Compound; Symmetry; System; measured; Method; Remark; Result
trigonal In₆N₂As₃Sb; P3m1, No. 156; -1% strain applied along the [112̄0] axis; -; DFT-LDA; -; V/N 24 Å3/atom
tetragonal YOBiS₂; P4/nmm, No. 129; -; -; r2SCAN+D3(BJ); without LO-TO splitting; highest Γ-point phonon frequency 532 cm⁻¹
cubic InF₃; Pm3̄m, No. 221; using the ScF₃ cell parameters; -; GGA-PBE; -; "average nearest-neighbour interatomic distance 2.029 Å; average nearest-neighbor distance at the 6-coordinate In site 2.029 Å"
rhombohedral RbLaS₂; R3̄m, No. 166; +2% biaxial strain in (0001), no Poisson relaxation; -; WC; without LO-TO splitting; highest Γ-point phonon frequency 230 cm⁻¹
orthorhombic BN; Fmm2, No. 42; -; BN (cubic, F-43m): density = 3.48 g/cm³ (theoretical full density); rev-vdW-DF2; -; "volumetric mass density 2.286 g/cm3; average nearest-neighbour interatomic distance 1.450 Å; lattice parameter a 2.514 Å; lattice constant b 6.597 Å; lattice parameter c 4.348 Å; minimum nearest-neighbour distance for B 1.450 Å"
orthorhombic In₅P₄As; Imm2, No. 44; -3% strain applied along the [010] axis; -; GGA-PBE; -; calculated direct band gap 0.151 eV
tetragonal Ga₄PAs₃; P4̄m2, No. 115; using the Al₄PAs₃ cell parameters; -; GGA-PBEsol; without LO-TO splitting; highest Γ-point phonon frequency 343 cm⁻¹
monoclinic Y₂GeSiO₇; Cm, No. 8; -; -; r²SCAN; -; average electron effective mass 0.48 m_0
WS3; P4/ncc; -; -; r²SCAN; doubtful: it includes the strain energy of another functional's geometry; formation energy per atom -0.4 eV atom⁻¹
hexagonal SnGe; P6₃/mmc, No. 194; -; -; r²SCAN; -; average v_F 9.906 10⁵ m/s
cubic La₃Al; Pm3̄m, No. 221; using the La₃In cell parameters; unstrained La3Al (Pm-3m): Debye temperature = 160 K (single crystal, calorimetric, T^3 term of the low-temperature heat capacity in 5 T); MACE-MPA-0 (machine-learned potential); -; "polycrystalline P-wave velocity 3.210 km s⁻¹; transverse sound velocity v_t of the polycrystalline aggregate 1.910 km s⁻¹; θ_D from elastic constants 196.9 K"
hexagonal Ni₆SnGeSi; P6̄, No. 174; using the Pt₆SnGeSi cell parameters; -; GGA-PBE; -; electronic DOS in a window of about ±0.2 eV centered on the Fermi energy 0.475 states/eV per atom
rhombohedral Sb₂Te₃; R3̄m, No. 166; under 4 GPa pressure; Sb2Te3 (R-3m) at ambient pressure: band gap = 0.3 eV (300 K); r²SCAN; -; calculated E_g 0.0 eV
KScFe2O4; P4/mmm; -; -; PET-OMat-S (machine-learned potential); -; V/N 14 Å3/atom
trigonal SnGeSi; P3m1, No. 156; -2.4% strain applied along the [0001] axis; -; GFN1-xTB (tight binding); -; "E_strain 4.349 meV atom⁻¹; σ (uniaxial, tension positive) -2.093 GPa"
zinc-blende InP; F4̄3m, No. 216; -; hole mass = 0.6 m_e (zincblende); GGA-PBE; -; directionally averaged hole effective mass (harmonic mean) 0.090 m_0
trigonal Al₂CS; P3m1, No. 156; -; -; rSCAN; -; formation energy per atom -0.6 eV atom⁻¹
HfZrTiS₆; -; isolated sheet; -; GGA-PBE; -; directionally averaged hole effective mass (harmonic mean) 0.225 m_0
tetragonal InPO₄; I4₁/amd, No. 141; -; InPO4 (Cmcm): bulk modulus = 97 GPa (powder, synchrotron XRD in a diamond anvil cell); MACE-MPA-0+D3(BJ) (machine-learned potential); -; bulk elastic modulus 160 GPa
hexagonal InGaS₂; P6̄m2, No. 187; -; -; PBEsol+D3(BJ)-ATM; -; V/N 23 Å3/atom
monoclinic HfO₂; P2₁/c, No. 14; +2.4% equibiaxial strain in (001); -; GGA-PBE; doubtful; directionally averaged hole effective mass (harmonic mean) 2.446 m_0
tetragonal MgCu₃S₄; P4mm, No. 99; -; -; GGA-PBE; -; electronic DOS in a window of about ±0.2 eV centered on the Fermi energy 0.339 states/eV per atom
monoclinic SnSiO₄; Cc, No. 9; -; -; GGA-PBEsol; doubtful; directionally averaged hole effective mass (harmonic mean) 3.897 m_0
trigonal TiCr₃Al₂C₂; P3m1, No. 156; +3% strain along [112̄0], no Poisson relaxation; -; GGA-PBEsol; -; "electronic DOS in a window of about ±0.2 eV centered on the Fermi energy 0.631 states/eV per atom; E_strain 10.68 meV atom⁻¹; σ (uniaxial, tension positive) 9.741 GPa"